First-principles data

HgIn2Se4 (I-4), lattice parameters and atomic positions from r2SCAN+rVV10; DD-r²SCANH with spin-orbit coupling; calculated band gap 1.53 eV [measured: band gap 1.45 eV]
periclase (MgO); revPBE+D3 (remark: without LO-TO splitting); top optical phonon 409 cm⁻¹ [measured: highest zone-centre phonon 396 cm⁻¹ (rocksalt, single crystal, 300 K, infrared spectroscopic ellipsometry)]
chalcopyrite GeP2Zn (I-42d); BLYP (remark: without LO-TO splitting); top optical phonon 347 cm⁻¹ [measured: highest zone-centre phonon 399 cm⁻¹ (optical phonon spectroscopy)]
gamma-CuTi-type AgZr; B3LYP; lattice constant a 3.522 Å; lattice constant c 6.731 Å [measured: a = 3.47 Å (TiCu type (B11))]
marcasite-type P2Ru (Pnnm); rev-vdW-DF2; volume 14.6 Å³ per atom [measured: volume 14.42 Å³/atom (diffraction)]
orthorhombic CoP; revTPSS; energy of formation -0.63 eV per atom [measured: formation enthalpy -125.5 kJ/mol (MnP type, from red phosphorus)]
cryolite-type F6K3Y (P21/c); r2SCAN meta-GGA; calculated band gap 7.41 eV
BiClTe (P63mc); r²SCAN+rVV10; cohesive energy 2.84 eV per atom